Computed values

PBEsol run on O4SiSn (P312), -1.5% biaxial strain in the (0001) plane (remark: doubtful: the cell's symmetry or starting geometry may have kept it from a lower structure) finished: hole eff. mass (directional harmonic avg.) = 1.482 mₑ, strain energy per atom = 4.644 meV per atom, average in-plane stress (tensile positive) = -2.348 GPa
SevenNet-l3i5 (machine-learned potential) run on La6FeCoSn2 (I4mm) (remark: doubtful; without LO-TO splitting) finished: highest optical phonon frequency at Γ = 190 cm^-1
PBEsol+SOC run on C15 PuRh2 finished: calculated bandgap = 0.00 eV [experiment: band gap 0 eV (a metal, no gap)]
LMBJ run on HgS2Se2Zn3 (R3m), -1% biaxial strain in the (0001) plane finished: calculated bandgap = 1.32 eV
PBEsol run on AsCdGaSe (R3m) finished: B0 = 59 GPa
r2SCAN run on LiSe2Yb (R-3m) (remark: 4f levels left out) finished: hole eff. mass (directional harmonic avg.) = 0.681 mₑ
SevenNet-0+D3(BJ) (machine-learned potential) run on Ca2O3Zn (P-3m1) finished: V/N = 12.3 A^3/atom
HSE06 run on O5Ta2 (Pmmn), +1% uniaxial strain along [100], other dimensions held finished: calculated lowest direct band-gap energy E_dir = 4.079 eV [experiment: unstrained O5Ta2 (Amm2): band gap 4.0 eV (powder, diffuse reflectance)]
r2SCAN+D3(BJ) run on Pt2Se3 (R-3m), -2% biaxial strain in the (0001) plane finished: strain along the (0001) plane normal = 3.252 %
PBEsol run on LaO8RuSr3Zn (Amm2) finished: calculated bandgap = 0.48 eV
r2SCAN run on HfZrTaS6, sheet, +1.2% biaxial strain in its plane (remark: doubtful) finished: work function Φ = 5.24 eV
PBEsol run on CsRbNaYCl6 (F-43m), -2.4% biaxial strain in the (001) plane finished: electron effective mass = 1.27 mₑ
r2SCAN run on La2ScTe (Cmme) finished: ΔHf = -0.52 eV atom⁻¹
PET-OMat-S+D3(BJ) (machine-learned potential) run on Mo3S2Se4 (Cm) finished: V/N = 18.9 A^3/atom
SevenNet-l3i5 (machine-learned potential) run on Au2InTi (P4/mmm) (remark: doubtful: it relaxed to a cell whose proportions differ from the given one's by over 8%) finished: GH = 14.65 GPa, aggregate Young's modulus Y (VRH) = 42.13 GPa, elastic stiffness c11 = 124.7 GPa, elastic stiffness c12 = 110.0 GPa, elastic stiffness c13 = 100.3 GPa, elastic stiffness c33 = 150.2 GPa
rev-vdW-DF2 run on AgCuGe4N6 (Amm2) finished: calculated bandgap = 0.00 eV
HSE06 run on MgS3Si (C2/c) (remark: doubtful: it includes the strain energy of another functional's geometry) finished: ΔHf = -0.99 eV atom⁻¹
r2SCAN+rVV10 run on α-F2Kr finished: V/N = 17.3 A^3/atom
r2SCAN run on AuNb4 (Fmmm), -1.2% uniaxial strain along [001] finished: lattice parameter a = 3.459 angstrom, lattice parameter b = 4.424 angstrom, lattice constant c = 23.14 angstrom, theoretical density = 10.66 g/cm³, mean distance to the closest neighbouring atom = 2.808 angstrom, smallest first-neighbour distance of gold = 2.808 angstrom
PET-OMat-S (machine-learned potential) run on AgGaMn2Se4 (I-42m) (remark: not the ground state) finished: lowest ω_opt(Γ) (< 0 if imaginary) = 43.20 cm^-1
MS1 run on Al4AsInPSb3 (P1), P1 order with 60% unlike pairs finished: ΔHf = -0.33 eV atom⁻¹
r2SCAN run on Ag4Au4Al (Cm), +2% biaxial strain in the (001) plane finished: lattice parameter a = 12.39 angstrom, lattice parameter b = 4.229 angstrom, lattice constant c = 8.570 angstrom, theoretical density = 13.33 g/cm³, mean distance to the closest neighbouring atom = 2.790 angstrom, smallest first-neighbour distance of silver = 2.785 angstrom
r2SCAN run on C2NbTa (P-6m2), at 20 GPa finished: DOS near EF (about ±0.2 eV) = 0.338 states/eV per atom, average vF = 4.961 10⁵ m/s
rVV10 run on CsIrS2 (R3m) finished: V/N = 23.2 A^3/atom